DFT results

calcium hafnium sulfide (Ca6HfS8) (space group Fm-3m), neutral V_{S} defect (6-fold site), supercell size: 30 atoms; HSE06 hybrid DFT; theoretical largest eigenvalue gap in the neighborhood of the Fermi level: 2.133 eV; theoretical highest occupied to lowest unoccupied eigenvalue gap: 0.729 eV
lanthanum scandium thallium selenide (LaScTl2Se4) (space group P2/m), Cd_{Tl} defect (site 2 of 2), 1 of 8 replaced; HSE06+SOC (remark: doubtful: a hybrid seldom loses a moment, so this one has probably kept a false state from its start); theoretical largest eigenvalue gap in the neighborhood of the Fermi level: 0.996 eV; theoretical highest occupied to lowest unoccupied eigenvalue gap: 0.000 eV; M_tot per cell: 0.000 Bohr magnetons; largest local spin magnetic moment μ_spin: 0.000 Bohr magnetons
scheelite-type SrMoO4 (space group I41/a), Sb substituting for Mo, 1 in 4; HSE06 hybrid DFT; theoretical largest eigenvalue gap in the neighborhood of the Fermi level: 4.441 eV; theoretical highest occupied to lowest unoccupied eigenvalue gap: 0.000 eV; M_tot per cell: 1 Bohr magnetons; largest local spin magnetic moment μ_spin: 0.280 Bohr magnetons
strontium tantalum oxide (Sr2Ta2O7) (space group Cmcm); HSE06 hybrid DFT; theoretical largest eigenvalue gap in the neighborhood of the Fermi level: 4.462 eV; theoretical highest occupied to lowest unoccupied eigenvalue gap: 4.462 eV; vs measured: band gap = 4.6 eV (powder)
orthorhombic BeSiN2 (space group Pna21), Pd_{Be} defect, 1 of 8 replaced; HSE06 hybrid DFT; theoretical largest eigenvalue gap in the neighborhood of the Fermi level: 3.018 eV; theoretical highest occupied to lowest unoccupied eigenvalue gap: 1.665 eV; M_tot per cell: 2 Bohr magnetons; largest local spin magnetic moment μ_spin: 1.041 Bohr magnetons
Pb3SnTe4 (space group R-3m), Se substituting for Te (next to 3 Pb and 3 Sn), 1 in 16; Hartree-Fock (remark: doubtful: the cells may differ in a second way, such as a distortion that only some of them made, so their differences needn't come from the stated change); theoretical largest eigenvalue gap in the neighborhood of the Fermi level: 4.883 eV; theoretical highest occupied to lowest unoccupied eigenvalue gap: 4.883 eV
zircon-type YVO4, Ce_{Y} defect, 1 of 6 replaced; HSE06 hybrid DFT; theoretical largest eigenvalue gap in the neighborhood of the Fermi level: 3.460 eV; theoretical highest occupied to lowest unoccupied eigenvalue gap: 0.981 eV; M_tot per cell: 1 Bohr magnetons; largest local spin magnetic moment μ_spin: 0.957 Bohr magnetons; vs measured: undoped YVO4 (zircon, I41/amd): band gap = 3.8 eV (single crystal, optical absorption and reflectance)
scandium zinc tin nitride (Sc2ZnSnN4) (space group Pm), neutral V_{Sn} defect, supercell size: 32 atoms; HSE06 hybrid DFT (remark: doubtful); theoretical largest eigenvalue gap in the neighborhood of the Fermi level: 0.771 eV; M_tot per cell: 2 Bohr magnetons
zincblende BeSe (space group F-43m), Sn_{Be} defect, 1 of 16 replaced; B3LYP (remark: doubtful); theoretical largest eigenvalue gap in the neighborhood of the Fermi level: 2.079 eV; vs measured: undoped BeSe (F-43m): band gap = 4.0 eV
Y2GeCl2, sheet; HSEsol; theoretical largest eigenvalue gap in the neighborhood of the Fermi level: 0.489 eV; theoretical highest occupied to lowest unoccupied eigenvalue gap: 0.489 eV
wurtz-stannite Cu2HgSiSe4, Pb_{Cu} defect, 1 of 8 replaced; HSE06 hybrid DFT; theoretical largest eigenvalue gap in the neighborhood of the Fermi level: 0.908 eV; theoretical highest occupied to lowest unoccupied eigenvalue gap: 0.000 eV
KAgCl3 (space group C2/c), neutral Ag interstitial, 30-atom cell; DFT (PBEsol); theoretical largest eigenvalue gap in the neighborhood of the Fermi level: 2.211 eV; theoretical highest occupied to lowest unoccupied eigenvalue gap: 0.000 eV
AlVO4 (space group F-43m), Ru substituting for V, 1 in 4; HSE06 hybrid DFT (remark: doubtful); theoretical largest eigenvalue gap in the neighborhood of the Fermi level: 2.044 eV
SiO2 (space group R-3); r²SCAN0; theoretical largest eigenvalue gap in the neighborhood of the Fermi level: 8.572 eV; theoretical highest occupied to lowest unoccupied eigenvalue gap: 8.572 eV; vs measured: SiO2 (hexagonal, P3121): band gap = 8.9 eV (direct)
Ga5AlAs2Sb4 (space group Cm), neutral Ga_{As} defect (next to 4 Ga), supercell size: 36 atoms; HSE06 hybrid DFT; theoretical largest eigenvalue gap in the neighborhood of the Fermi level: 0.461 eV; theoretical highest occupied to lowest unoccupied eigenvalue gap: 0.000 eV
calcium aluminum selenide (Ca2Al2Se5) (space group P-3m1), Ge_{Al} defect, 1 of 8 replaced; r²SCAN+D3(BJ) (remark: doubtful: the moment doesn't fit the electron count, so bands are partly filled on this k-mesh); theoretical largest eigenvalue gap in the neighborhood of the Fermi level: 0.300 eV; theoretical highest occupied to lowest unoccupied eigenvalue gap: 0.000 eV